First-principles data

Compound; Space group; System; Method; Remark; Result; lab value
NiCrO4 (nickel(II) chromate); Cmcm; uniaxial [100] strain of +1%; GGA-PBEsol; -; total magnetic moment per atom 0.33 μB per atom; -
HfTaN2; R3m; fixed HfZrN2 cell; GGA-PBEsol; -; "avg. NN distance rNN 2.090 angstrom; ⟨d⟩ from the Ta site to its 4 NNs 2.086 angstrom"; -
InGa3N4; P3m1; -; PET-MAD-S 1.6 (machine-learned potential); -; volume per atom 12.4 Å^3/atom; -
Ba2BiTaO6; Pmm2; -; GGA-PBE; -; "cell length a 4.079 angstrom; unit-cell parameter b 8.041 angstrom; c 5.573 angstrom; density 6.910 g/cm³; avg. NN distance rNN 2.140 angstrom; min. Bi–1NN distance 2.207 angstrom"; -
CdZnSe2; P3m1; uniaxial [0001] strain of +1.5%; WC; -; calculated direct band gap 0.539 eV; unstrained CdZnSe2 (alloy, F-43m): band gap 2.1 eV (experimental value quoted from Adachi's 2009 compilation)
MgO; F-43m; -; GW (G0W0@PBE); -; calculated direct band gap 6.000 eV; MgO (magnesia, Fm-3m): band gap 7.8 eV
NaLiGe4O6; P-3m1; -; GGA-PBE; doubtful; DOS within ~0.4 eV of EF 0.327 states/eV per atom; -
A15 V3As; Pm-3n; (110) in-plane biaxial strain of +1.5%; B3LYP; -; calculated band gap 0.00 eV; unstrained V3As (A15, Pm-3n): band gap 0 eV (a metal, no gap)
HfSSe; P3m1; -; SevenNet-l3i5+D3(BJ) (machine-learned potential); -; volume per atom 23.0 Å^3/atom; -
D022 Mn3Ga; I4/mmm; -; GGA-PBE; -; "DOS within ~0.2 eV of EF 0.824 states/eV per atom; mean Fermi velocity ⟨vF⟩ 2.900 10⁵ m/s; spin polarization P close to the Fermi level -50.59 %; maximum atom-resolved spin moment 2.646 Bohr magnetons"; ordered moment 3.29 μB (D0_22, for Mn, 2b site, total magnitude, tilted 21 deg from c-axis, neutron diffraction)
CsScCl4; P42/nmc; (001) plane strained biaxially by +2%, remaining dimensions unchanged; GGA-PBEsol; -; "avg. NN distance rNN 2.527 angstrom; min. Cl–1NN distance 2.325 angstrom; distance from Cl to its farthest first-shell neighbor 2.325 angstrom"; -
In2GaAlO6; Cm; (001) in-plane biaxial strain of +2%; SevenNet-0 (machine-learned potential); -; "strain-induced change in total energy 4.902 meV atom⁻¹; direction-averaged in-plane stress σip (positive for tension) 3.053 GPa"; -